CoB in Pnma / GGA-PBEsol / a: 5.078 Å / lattice constant b: 3.050 Å / cell parameter along the c axis: 3.884 Å / mass density: 7.702 g/cm^3 / nearest-neighbor distance averaged over all atoms: 1.953 Å / min. internuclear distance: 1.844 Å; vs measured: a = 5.25, b = 3.042, c = 3.956 Å (powder X-ray diffraction, on the paper's own axes), density 7.25 g/cm³ (291 K)
AlInCO in P3m1, (112̄0) face, 3.5 Å thick film / GGA-PBEsol / nearest-neighbor distance averaged over all atoms: 1.887 Å / film thickness t from the outermost nuclear positions: 2.550 Å / min. internuclear distance: 1.777 Å
SrCl₂, (010)-cut slab, ~13 Å thick, outermost Cl replaced by I / GGA-PBEsol / E_vac − E_CBM: 2.85 eV
ordered In₀.₄Ga₀.₆Sb in C2, neutral vacant In site, 30 atoms per supercell, pure elements as reference / r²SCAN / E_f: 2.73 eV
Mg8S7Se in P3m1, neutral S vacancy (site 6 of 7), 48-atom cell, from the pure elements / GGA-PBEsol / E_f: 4.21 eV
SnIn in C2/m, (010) face, 10.1 Å thick film / r²SCAN / E_surf: 0.36 J m⁻²
ordered Si₀.₅Ge₀.₂₅Sn₀.₂₅ in R3m, (112̄0) face, 6.1-Å-thick slab passivated with hydrogen / LDA / E_vac − E_CBM: 3.49 eV
ordered Cd₀.₅Zn₀.₅Te in P3m1 / SevenNet-l3i5 (machine-learned potential) / average volume per atom: 33.0 Å³ per atom
AgCu₃O₂ in R3̄m / MACE-MPA-0 (machine-learned potential) / modulus of rigidity (Hill average): 5.12 GPa / E_VRH: 14.99 GPa / elastic stiffness c11: 93.58 GPa / elastic stiffness c12: 67.94 GPa / elastic stiffness c13: 63.08 GPa / elastic stiffness c33: 77.15 GPa
rutile-type SiO₂, neutral vacant Si site, 24-atom supercell, Si-rich conditions / PET-OMat-S (machine-learned potential) / E_f: 13.65 eV
monoclinic ZrO2 in P21/c, neutral Zr vacancy, 24-atom cell / GGA-PBEsol / mean radial displacement of the defect's first coordination shell (positive outward): 0.217 Å / maximum atomic displacement in the host lattice: 0.754 Å
Y2ScInN4 in C2/m / GGA-PBEsol / electron effective mass m*: 0.33 m_e
W₃MoS₇Te in Cm, atomically thin sheet, 2 layers thick / PBE0@PBE / calculated direct band gap: 2.474 eV
delta-TiH₂, Mn substitutional on Ti, 1 in every 8 substituted / PET-OMat-S (machine-learned potential) / ΔE_sub: 1.51 eV
TiTa2NbC4 in Cmmm / GGA-PBEsol / E_f: -0.76 eV atom⁻¹
CdO, (10-10) film, about 12 Å thick, with Ni for the outermost Cd / vdW-DF-C09 / density of states within about 0.2 eV of the Fermi energy: 0.412 states/eV per atom / spin polarization near the Fermi level: -73.32 % / highest spin magnetic moment among all atomic sites: 1.321 μ_B
willemite-II Si3N4 in I-43d, Ga substituting for Si, 1 in 12 / GGA-PBEsol (remark: doubtful) / M_tot per cell: 0.004 μ_B / highest spin magnetic moment among all atomic sites: 0.000 μ_B
NbO in Pm3̄m, B substitutional on O, 1 in every 12 substituted / GGA-PBEsol / ΔE_sub: 6.03 eV
Y4Hf3SnO14 in R-3m / TPSS / average volume per atom: 13.0 Å³ per atom
ordered Ga₀.₅Al₀.₅As in Pmc2₁ / GGA-PBE / a: 4.061 Å / lattice constant b: 7.018 Å / cell parameter along the c axis: 6.674 Å
ordered Sn₀.₁₂₅Si₀.₈₇₅ in P4̄3m, Bi substitutional on Si (next to 4 Si), 1 in every 28 substituted / PW91 (remark: doubtful: it includes the strain energy of another functional's geometry) / ΔE_sub: 1.40 eV
BP, atomically thin sheet / GGA-PBEsol / nearest-neighbor distance averaged over all atoms: 1.848 Å / thickness t measured between outermost atomic centres: 0.000 Å / average bond length from P to its 3 closest atoms: 1.848 Å
YScN₂ in P4/mmm / r²SCAN (remark: doubtful) / electron effective mass m*: 0.23 m_e
Fe₂RuPb in Fm3̄m, (110) face, 8.7 Å thick film / GGA-PBE / density of states within about 0.2 eV of the Fermi energy: 1.145 states/eV per atom / spin polarization near the Fermi level: -19.28 % / highest spin magnetic moment among all atomic sites: 2.570 μ_B
PtSeTe in P3m1, atomically thin sheet, 1 layer thick / rev-vdW-DF2 / nearest-neighbor distance averaged over all atoms: 2.604 Å / thickness t measured between outermost atomic centres: 2.739 Å / a: 3.856 Å
Nb₂SeS₃Br₄ in Cm, atomically thin sheet, 3 layers thick / HSE06@PBE / E_vac − E_CBM: 3.68 eV
FeOCl in Pmmn, atomically thin sheet, 3 layers thick / r²SCAN (remark: not the ground state) / highest spin magnetic moment among all atomic sites: 3.816 μ_B
LaSc₃N₄ in Cmmm, neutral vacant Sc site (site 2 of 2), periodic cell with 32 atoms / GGA-PBE / mean radial displacement of the defect's first coordination shell (positive outward): 0.175 Å / maximum atomic displacement in the host lattice: 0.210 Å
Sc2BiO4Br in P4/mmm, (101) surface, 10.8 Å film / GGA-PBE / E_surf: 0.51 J m⁻²
ordered W₀.₅Mo₀.₅Te₂ in C2/m, atomically thin sheet, 2 layers thick / HSE06@PBE (remark: doubtful: the step to a band edge, which was taken from another method's bands, may not hold here) / calculated band gap Eg: 1.40 eV
In₂NSb in R3m, (112̄0) face, 7.8 Å thick film / RPBE / work function Φ: 3.88 eV
ordered In₀.₅Ga₀.₅Sb in Cm, (010) face, 11.4 Å thick film / PET-OMat-S (machine-learned potential) / E_surf: 0.20 J m⁻²